Computed values

According to SevenNet-l3i5 (machine-learned potential), the (100) surface of orthorhombic Cu2GeSe3 (Imm2) (4.0 Å film) has a surface formation energy of 0.23 J/m^2. At the PBE level, the (010) facet of GeCSi₆ (Cm) (3.7 Å thick layer) shows a valence band maximum below the vacuum level of 5.05 eV. At the PET-OMat-S (machine-learned potential) level, the (010) facet of ordered AlP₀.₄As₀.₄Sb₀.₂ (Imm2) (6.0 Å thick layer) shows a surface formation energy of 0.73 J/m^2. According to PBEsol, the (001) facet of NbHfN₂ (Pmmn) (5.3 Å thick layer) has a workfunction of 3.71 eV. According to RPBE, Co₂CeSi₂ (I4/mmm) has a DOS within ~0.4 eV of EF of 1.326 states/eV per atom. According to r2SCAN, a zirconium atom occupying a titanium lattice site (site 3 of 3) in ordered Hf₀.₅Ti₁.₅CN (Pm) (1 out of 12) has a DOS within ~0.4 eV of EF of 0.295 states/eV per atom. According to LDA, the (001) surface of cubic CsO4Cl (F-43m) (12.1 Å film) has an electron affinity χ of 1.85 eV. According to LAK, HgNa₄P₂ (R3̄m) has a calculated maximum gap around the Fermi energy of 1.404 eV and a calculated E_LUMO − E_HOMO of 1.404 eV. At the PBEsol level, R-MnO₂ (remark: not the ground state) shows an a-axis length of 8.973 Å, a lattice parameter b of 2.852 Å, a lattice parameter c of 4.660 Å, a calculated density of 4.842 g/cc, a mean nearest-neighbour (NN) spacing of 1.888 Å and a shortest nearest-neighbor distance of 1.883 Å. In the lab, MnO2 (Pnma) shows a = 9.323, b = 2.848, c = 4.453 Å (diffraction, on the paper's own axes) and a density of 4.83 g/cm³ (ramsdellite, measured specific gravity). At the LDA level, the (112̄0) facet of ordered Na₀.₅K₀.₅Cl (R3̄m) (6.4 Å thick layer) shows an electron affinity χ of 2.08 eV. At the HSE06@PBE level, a lithium atom occupying a sodium lattice site in rock salt NaBr (1 out of 16) shows a calculated maximum gap around the Fermi energy of 5.334 eV and a calculated E_LUMO − E_HOMO of 5.334 eV. Measurements on undoped NaBr (NaCl structure, Fm-3m) find a band gap of 7.5 eV (approximate value). According to r2SCAN, Mg3Sb2P4 (P-43m) has a DOS within ~0.4 eV of EF of 0.227 states/eV per atom. At the PBE level, the (11-20) surface of SrTiNi2Sb2 (R3m) (8.6 Å film) shows a surface formation energy of 1.03 J/m^2. According to PBEsol, the (112̄0) facet of Ga₂CO (R3m) (6.6 Å thick layer) has a mean nearest-neighbour (NN) spacing of 1.912 Å, an extent of the slab's atomic coordinates along the surface normal of 5.417 Å and a shortest nearest-neighbor distance of 1.872 Å. According to PBE, Co substituting for Si (site 3 of 5) in SnSi5 (P3m1) (1 in 20) has an a-axis length of 3.978 Å, a lattice parameter c of 9.731 Å, an avg. dopant–NN distance (4 neighbors) of 2.222 Å and a relative change in volume per atom of -2.278 %. According to PBEsol, SnAuCu (I4/mmm) has a DOS within ~0.2 eV of EF of 0.297 states/eV per atom. At the PBE level, a bismuth atom occupying a silicon lattice site (site 1 of 4) in ordered Hf₀.₅Zr₀.₂₅Ti₀.₂₅Si (Pm) (1 out of 16) shows a DOS within ~0.4 eV of EF of 0.357 states/eV per atom. At the PBEsol level, ordered Si₁.₅Ge₁.₅N₄ (C2) shows a static k value of 10.7. According to PBEsol, the (110) facet of Sn₂Ti₃Sb₂ (C2/m) (8.0 Å thick layer) has a workfunction of 4.10 eV. At the rev-vdW-DF2 level, cubic diamond (C) shows a V/N of 5.7 Å3/atom. As measured, it has a volume of 5.67 Å³/atom (283 K, diffraction). At the HSE06@PBE level, a sheet of γ-GaSe (R3m) (1 layer) shows an electron affinity χ of 3.33 eV. When GaSe (phase not stated) is measured, the electron affinity is 3.35 eV. According to rev-vdW-DF2, a nanosheet of CdI2-type PtO₂ (4 ML) has an energy of cleavage of 0.38 J/m^2. According to MACE-MPA-0+D3(BJ) (machine-learned potential), ordered In₀.₅Al₁.₂₅Ga₀.₂₅O₃ (P1) has a V/N of 10.9 Å3/atom. At the PBE level, a tellurium atom occupying an antimony lattice site in ordered AlAs₀.₈Sb₀.₂ (I4̄) (1 out of 4) (remark: doubtful) shows a M_tot per cell of 0.116 μB and a largest on-site spin moment of 0.002 μB. At the PBE level, the (112̄0) facet of Al₄CuRu (R3̄m) (8.1 Å thick layer) shows a workfunction of 4.19 eV. According to PBE, a germanium atom occupying a gallium lattice site in zinc blende BiGa (1 out of 16) (remark: doubtful: it includes the strain energy of another functional's geometry) has a substitution energy of 0.55 eV. At the PBE+D3(BJ) level, Bi substituting for Sn in TiSnS2Te2 (P3m1) (1 in 4) shows a substitution energy of 0.42 eV. According to PBEsol, an indium atom occupying a tin lattice site (site 4 of 5) in Sn₅Si (P3̄m1) (1 out of 30) has an a-axis length of 4.505 Å, a lattice parameter c of 21.93 Å, an avg. dopant–NN distance (4 neighbors) of 2.712 Å and a relative change in volume per atom of -0.140 %. At the LDA level, ordered Cd₀.₂Zn₀.₈Se (I4̄m2) shows a formation energy of -0.63 eV/atom. According to rev-vdW-DF2, TaWSeTe₃ (P3m1) (remark: doubtful) has a DOS within ~0.4 eV of EF of 0.470 states/eV per atom. At the BLYP+D3(BJ) level, a selenium atom occupying a bromine lattice site in CdI2-type MgBr₂ (biaxial ε∥ = -0.5% on (0001), doping level 1/18) (remark: doubtful: it includes the strain energy of another functional's geometry) shows a substitution energy of 2.91 eV. At the PBE level, the (101̄0) facet of ordered Sn₀.₅Ge₀.₅ (P3̄m1) (H-passivated thin film, t = 3.7 Å) shows a surface formation energy with respect to the bulk and H₂ molecules of 0.301 J/m^2.